isotropic Eliashberg theory in PBEsol predicts that YZr2As3 [P-3m1] has an isotropic Eliashberg T_c of 0.5 K. isotropic Eliashberg theory in PBEsol predicts that LuAu3 [I4/mmm] has an isotropic Eliashberg T_c of 0.0 K. In the lab, ZrOsP (P-62m) shows a superconducting temperature of 7.44 K (the upper end of a transition 1.7 K wide, by ac magnetic susceptibility, on a sintered polycrystal). isotropic Eliashberg theory in PBEsol gives zirconium osmium phosphide (ZrOsP) [P-62m] an isotropic Eliashberg T_c of 18.1 K. isotropic Eliashberg theory in PBEsol predicts that the Mg-Cu-Zn compound Mg2Cu3Zn [R-3m] has an isotropic Eliashberg T_c of 0.0 K. isotropic Eliashberg theory in PBEsol gives niobium selenide (Nb2Se) [P4/nmm] an isotropic Eliashberg T_c of 3.2 K. isotropic Eliashberg theory in PBEsol predicts that titanium niobium gold carbide (Ti3NbAu2C2) [P3m1] has an isotropic Eliashberg T_c of 2.0 K. isotropic Eliashberg theory in PBEsol gives Nb4C3H [Pm-3m] an isotropic Eliashberg T_c of 4.6 K. isotropic Eliashberg theory in r²SCAN predicts that lithium calcium silicide (LiCa2Si2) [P4/mbm] has an isotropic Eliashberg T_c of 0.0 K. isotropic Eliashberg theory in PBEsol predicts that lutetium scandium sulfide (LuScS2) [I4_1/amd] has an isotropic Eliashberg T_c of 6.5 K. Experimentally, Zr3Ge (tP32 (Ti3P), P42/n) has a superconducting temperature of 0.4 K. isotropic Eliashberg theory in PBEsol gives zirconium germanide (Zr3Ge) [Pm-3n] an isotropic Eliashberg T_c of 11.3 K. isotropic Eliashberg theory in PBEsol gives Li2ZnGe [P63/mmc] an isotropic Eliashberg T_c of 0.0 K. isotropic Eliashberg theory in PBEsol gives hafnium vanadium silicide (HfVSi) [P4/nmm] an isotropic Eliashberg T_c of 0.0 K. isotropic Eliashberg theory in r²SCAN gives yttrium zirconium technetium hydride (Y2Zr2TcH6) [I4/mmm] an isotropic Eliashberg T_c of 0.0 K. Measurements on Mg2In (P-62m) find a superconducting temperature of 3.2 K. isotropic Eliashberg theory in PBEsol predicts that Mg2In [P-62m] has an isotropic Eliashberg T_c of 0.3 K. isotropic Eliashberg theory in r²SCAN predicts that LaPt [Cmcm] has an isotropic Eliashberg T_c of 0.4 K. isotropic Eliashberg theory in PBEsol gives In3Se4 [R-3m] an isotropic Eliashberg T_c of 0.3 K. isotropic Eliashberg theory in PBEsol gives calcium platinum phosphide (CaPtP) [P-6m2] an isotropic Eliashberg T_c of 2.2 K. isotropic Eliashberg theory in PBEsol predicts that the Rh-Cd-In compound Rh3CdIn2 [P-3m1] has an isotropic Eliashberg T_c of 0.0 K. In experiments on LaRhSi2 (Cmcm), the superconducting temperature is 3.42 K (oC16 (CeNiSi2 type)). isotropic Eliashberg theory in PBEsol predicts that lanthanum rhodium silicide (LaRhSi2) [Cmcm] has an isotropic Eliashberg T_c of 3.2 K. isotropic Eliashberg theory in PBEsol gives the Mo-Re-Rh compound MoReRh2 [P4/mmm] an isotropic Eliashberg T_c of 4.2 K. isotropic Eliashberg theory in PBEsol gives lanthanum iridium boride (LaIr2B2) [I4/mmm] an isotropic Eliashberg T_c of 0.0 K. isotropic Eliashberg theory in PBEsol gives strontium gold silicide (SrAu2Si2) [I4/mmm] an isotropic Eliashberg T_c of 0.3 K. isotropic Eliashberg theory in PBEsol gives the Mo-Tc-Zn compound MoTcZn [I4mm] an isotropic Eliashberg T_c of 12.1 K. isotropic Eliashberg theory in PBEsol gives tetragonal GeP [I4mm] an isotropic Eliashberg T_c of 0.0 K.